DFT results

crystal, space group, system, method, remark, result, observed
monoclinic PbFePO5, "C2/m, No. 12", -, DFT (r2SCAN), -, max. atomic spin moment ms 4.090 μ_B, -
ordered Sn0.5Ge0.5Se2, -, "ultrathin sheet, in-plane strain: +1.2%, biaxial", DFT-PBE, doubtful, conduction-band effective mass 0.38 m_0, -
hexagonal NaTlO, "P6_3mc, No. 186", -, PBE0@PBE, -, calculated Eg^dir 3.377 eV, -
ZnSiO3, Cm, -, SevenNet-l3i5+D3(BJ) (machine-learned potential), without LO-TO splitting, highest phonon wavenumber at q = 0 (without LO–TO splitting) 1003 cm⁻¹, -
BaBrI, F-43m, at 4 GPa, DFT-PBEsol, -, volume per atom 36.7 Å^3/atom, -
trigonal PbTiCSn, "P3m1, No. 156", -, rev-vdW-DF2, -, crystal density 7.508 g/cm3; nearest-neighbor distance averaged over all atoms 2.398 Å; lattice parameter a 3.431 Å; lattice parameter c 25.10 Å; average first-shell bond length around the Ti site 2.029 Å, -
ZnCd3S4, Cm, P1 order with 46% unlike pairs, PBEsol+D3(BJ), doubtful: it includes the strain energy of another functional's geometry, ΔEf -0.70 eV per atom, -
tetragonal LaYAl2O6, "I-42m, No. 121", under uniaxial strain of -1.5% in the [001] direction, DFT-PBEsol, -, volume per atom 10.4 Å^3/atom, -
hexagonal zinc monoselenide (ZnSe), "P6_3/mmc, No. 194", -, DFT (LDA), -, volume per atom 17.9 Å^3/atom, ZnSe (F-43m): volume 22.76 Å³/atom (diffraction)
monoclinic InSc2N3, "C2/m, No. 12", -, DFT-PBE, -, volume per atom 14.0 Å^3/atom, -
Li2TlAl, Fm-3m, -, DFT-PBE, -, softest optical mode frequency at q = 0 (negative if unstable) 124.4 cm⁻¹, -
monoclinic W2NbCN2, "Pm, No. 6", -, rVV10, -, calculated bandgap 0.00 eV, -